Simulation summary

Compound	Symmetry	System	measured	Method	Remark	Result
ordered HgS0.5Se0.25Te0.25	P3m1	-	-	PBE0	doubtful: the run may have ended in a false, metastable or unconverged electronic or spin state	calculated minimum direct band gap 0.768 eV
AgCrS2	R3m	+2% uniaxial strain along [0001]	unstrained AgCrS2 (R3m): ordered moment = 2.66 μB (for Cr, 1.5 K, neutron powder diffraction)	r2SCAN	-	highest spin magnetic moment among all atomic sites 3.036 μB; energy relative to the unstrained structure 2.995 meV atom⁻¹; axial stress under uniaxial loading (tensile positive) 2.675 GPa
BaBi2Cr2O7	C2	-	-	r2SCAN	-	magnetic moment 0.00 μ_B/atom
WSe2	-	isolated sheet	-	optB88-vdW	-	E_vac − E_VBM 5.29 eV
half-Heusler YbNiSb	-	+2.4% biaxial strain in the (001) plane	unstrained YbNiSb (F-43m): volume = 20.23 Å³/atom (diffraction)	PBEsol	-	mean atomic volume 21.3 A^3/atom
La2Si2O7	Fd-3m	-0.8% uniaxial strain along [001]	unstrained La2Si2O7 (P-1): volume = 13.17 Å³/atom (diffraction)	MACE-MPA-0+D3(BJ) (machine-learned potential)	-	mean atomic volume 11.2 A^3/atom
Ta2Nb4AsP5	Imm2	+2% uniaxial strain along [001]	-	r2SCAN	-	a-axis length 3.331 Å; b lattice parameter 3.336 Å; lattice parameter c 35.24 Å; density ρ 8.172 g cm⁻³; mean NN distance 2.549 Å; shortest Ta–neighbor distance in the first coordination shell 2.532 Å
YC2	I4/mmm	-	-	MACE-MPA-0 (machine-learned potential)	-	mean atomic volume 11.6 A^3/atom
Si2As2O	Cmc21	-	-	PBEsol	-	density ρ 3.740 g cm⁻³; mean NN distance 1.943 Å; a-axis length 10.39 Å; b lattice parameter 6.307 Å; lattice parameter c 6.017 Å; average As-site bond length (3 nearest neighbors) 2.373 Å
Hf2CoNi3Si4	C222	-	-	PBEsol	-	magnetic moment 0.08 μ_B/atom
ordered Sc0.5Al0.5N	R3m	-	-	PBE	-	bulk elastic modulus 157 GPa
LiBiO2	P63/mmc	-	-	SevenNet-l3i5 (machine-learned potential)	-	ΔE_f -1.34 eV per atom
ordered Si0.5Ge0.5	P3m1	-	-	GFN1-xTB (tight binding)	-	elastic modulus C33 141.8 GPa; elastic modulus C44 30.99 GPa
Nb6CN5	P2/m	-	-	PBEsol	-	ΔE_f -1.12 eV per atom
SiO2	I41/amd	at 8 GPa	SiO2 (amorphous, fused quartz glass) at ambient pressure: density = 2.2 g/cm³ (293 K)	PBE+D3(BJ)	-	density ρ 3.961 g cm⁻³; mean NN distance 1.757 Å; minimum nearest-neighbour distance for Si 1.757 Å
KAsSiO	R3m	-	-	PBEsol	-	ΔE_f -0.53 eV per atom
TeI	-	isolated sheet, -0.75% biaxial strain in its plane	-	PBEsol	-	E_vac − E_VBM 5.35 eV
AlBN2	Imm2	-	-	r²SCAN+D3(BJ)	-	longest N–neighbour distance in the first coordination sphere 1.851 Å
CoPd	P-6m2	-	-	PBE	-	density ρ 10.26 g cm⁻³; mean NN distance 2.636 Å; a-axis length 2.694 Å; lattice parameter c 4.257 Å; average Pd-site bond length (12 nearest neighbors) 2.665 Å
GaAl2Sb3	P3m1	+1.2% uniaxial strain along [0001]	-	PBE	-	mean atomic volume 30.4 A^3/atom
LiPS3	C2/m	-1% uniaxial strain along [010]	-	HSE06@PBE	-	calculated bandgap 2.82 eV
CuAlMo2S8	P2	-	-	PBEsol	-	D(E) averaged from about 0.4 eV below to about 0.4 eV above E_F 0.525 states/eV per atom
MnP-type ZrTe	Pnma	+1% uniaxial strain along [100]	-	TPSS	-	calculated bandgap 0.00 eV
SnZnO2	P4mm	-	-	LDA	doubtful	average electron effective mass 0.34 m_0